Within r2SCAN, PdGa₇ (space group Fm-3m) is found to have an atomic volume of 16.6 Å³ per atom.
CdPbTe₂ (space group R-3m) was studied in LDA, where its atomic volume equals 28.9 Å³ per atom.
Al₄PBiSb₂ (space group R3m) was studied in PET-MAD-S 1.6 (machine-learned potential), where its atomic volume equals 27.8 Å³ per atom.
Ni₃Sn₄ (space group C2/m) (at 5 GPa) was studied in LDA, where its atomic volume equals 16.3 Å³ per atom. When Ni3Sn4 (C2/m) at ambient pressure is measured, the volume is 17.86 Å³/atom (diffraction).
Al7N2P4As (space group R3m) was studied in r²SCAN+D3(BJ)-ATM, where its atomic volume equals 17.6 Å³ per atom.
NbRuSi (space group P4/nmm) was studied in HSE06, where its atomic volume equals 15.1 Å³ per atom.
Within optB86b-vdW, LuNiGa (space group P-6m2) is found to have an atomic volume of 17.3 Å³ per atom.
AlBAsSb (space group R3m) (at 4 GPa) was studied in r2SCAN, where its atomic volume equals 18.3 Å³ per atom.
wulfenite (PbMoO4) (space group I41/a) (at 6 GPa) was studied in PET-OMAD-S (machine-learned potential), where its atomic volume equals 13.7 Å³ per atom. When PbMoO4 (I41/a) at ambient pressure is measured, the volume is 14.90 Å³/atom (diffraction).
Within optB88-vdW, YRh (space group P6₃/mmc) is found to have an atomic volume of 22.2 Å³ per atom. When YRh (Pm-3m) is measured, the volume is 19.77 Å³/atom (diffraction).
MgCo (space group P4/mmm) was studied in SCAN, where its atomic volume equals 14.2 Å³ per atom. Experimentally, MgCo (Fd-3m) has a volume of 15.57 Å³/atom (diffraction).
Mg2SnGeN4 (space group Pmn21) was studied in LDA, where its atomic volume equals 12.4 Å³ per atom.